DFT results

We ran r²SCAN+rVV10 on B1 gallium phosphide and found that its average volume per atom is 16.6 Å³/atom. Experimentally, GaP (F-43m) has a volume of 20.24 Å³/atom (diffraction).
We ran PET-OMAD-S (machine-learned potential) on stannite silver zinc tin sulfide (+1.5% biaxial strain in the (001) plane) and found that its lowest Γ-point phonon frequency excluding acoustic modes (imaginary reported as negative) is 51.16 cm-1.
We ran PBEsol on Al5Pt4Cu in No. 83 and found that its density of states N(E) averaged over approximately E_F ± 0.2 eV is 0.318 states/eV per atom.
We ran PBEsol+DMFT on ZnRh2Ir in No. 65 and found that its largest persistent d-electron local moment in the paramagnet is 0.086 μ_B, its maximum short-time (τ = 0) d-shell moment is 1.210 μ_B and its quasiparticle mass enhancement factor m*/m_b is 1.119.
We ran LDA on Hg3ZnS4 in No. 160 and found that its ΔH_f is -0.41 eV atom⁻¹.
When delafossite CuScO2 in No. 166 is calculated with N12, the average volume per atom is 12.5 Å³/atom. Measurements on CuScO2 (R-3m) find a volume of 12.75 Å³/atom (diffraction).
We ran TM on SnAl2ZnN4 in No. 82 and found that its CBM effective mass is 0.21 m₀.
We ran TPSSh on RbPBr6 in C2/m (+3% biaxial strain in the (001) plane, other dimensions held) and found that its calculated band gap is 1.41 eV.